compound  symmetry  system  theory  remark  result  experiment
VZrHfN$_3$  P3m1, No. 156  -  SevenNet-l3i5 (machine-learned potential)  -  ΔH$_f$ -1.47 eV per atom  -
BaCaH4  Pmn21  -  GGA-PBEsol  -  atomic volume 14.5 Å³/atom  -
Ga$_4$InP$_3$Sb$_2$  Cm, No. 8  -  SevenNet-0 (machine-learned potential)  -  ΔH$_f$ -0.23 eV per atom  -
GaSbSeTe$_2$  -  nanosheet  rSCAN  doubtful  ionisation energy 4.91 eV  -
ordered AgCd$_{0.5}$Mg$_{0.5}$  Pmm2, No. 25  constrained to the Ag$_2$CdTl lattice  GGA-PBE  doubtful  ⟨v$_F$⟩ 9.726 10⁵ m/s  -
alpha-GeSe  -  -  rVV10  -  unit cell dimension a 11.31 angstrom; b lattice parameter 3.954 angstrom; cell length c 4.478 angstrom; ρ$_{calc}$ 5.027 g/cc; avg. NN distance r$_{NN}$ 2.615 angstrom  a = 10.818, b = 3.833, c = 4.388 Å (powder XRD, on the paper's own axes), density = 5.52 g/cm³ (orthorhombic)
ordered NaCl$_{0.75}$Br$_{0.25}$  I4/mmm, No. 139  -  HSE06@PBE  -  computed minimum vertical band gap 5.914 eV  -
Ge2BiSb3Te8  -  sheet, +1.5% biaxial strain in its plane  GLLB-SC  -  computed band gap 0.47 eV  -
NiCo5Pd2  P3m1  +3% biaxial strain in the (0001) plane  WC  -  density of states within about 0.2 eV of the Fermi energy 1.004 states/eV per atom; degree of spin polarisation around E$_F$ -59.74 %; maximum spin magnetic moment on a single atom 1.820 μB  -
SnSe$_2$  -  nanosheet, -1.2% in-plane uniaxial strain perpendicular to the shortest lattice vector  WC  -  E(ε) − E(0) 1.273 meV atom⁻¹; σ$_{2D}$ (uniaxial, tensile positive) -0.746 N/m  -
ordered Sn$_{0.25}$Si$_{0.75}$C  Pmm2, No. 25  -  LDA (VWN)  -  computed band gap 0.92 eV  -
NbNaS$_2$  P6$_3$/mmc, No. 194  -  HSE06@PBE  -  computed band gap 1.02 eV  -